monoclinic Ni2Pd2SiGe3 in #6, +3% (001) biaxial strain, out-of-plane dimension fixed | DFT-PBEsol | avg. NN distance rNN 2.419 angstrom | distance from germanium to the closest atom in its first coordination shell 2.427 angstrom | largest Ge–ligand distance in the first coordination shell 2.962 angstrom
Ta3V3C2N in P3, on the lattice of Ta3Nb3C2N | DFT-PBEsol | density of states N(E) averaged over approximately EF ± 0.2 eV 0.510 states/eV per atom
rhombohedral Nb2Si3C5 in #160, under uniaxial strain of -1% in the [0001] direction | revTPSS | calculated Eg 0.00 eV
cubic AlInO3 in #221 | DFT-PBEsol | volumetric mass density 6.332 g cm⁻³ | avg. NN distance rNN 1.992 angstrom | lattice parameter a 3.678 angstrom | avg. NN distance at the In site (12 neighbors) 2.601 angstrom
monoclinic Hg4GeS6 in #9, (001) in-plane biaxial strain of +1.5% | rSCAN | ΔE vs. the undeformed cell 2.261 meV per atom | mean in-plane stress σ∥ (positive = tensile) 1.008 GPa
tetragonal Hf2ScNaO6 in #121, at 8 GPa | DFT-PBE | harmonic average of the effective mass of holes over crystal directions 1.222 m_0
rock salt TaC | AM05 | volume per atom 10.9 Å³/atom; vs expt.: volume 11.04 Å³/atom (diffraction)
CuAu-I-type GaAs0.5Sb0.5, under uniaxial strain of +4.5% in the [001] direction | DFT-PBE | volume per atom 27.3 Å³/atom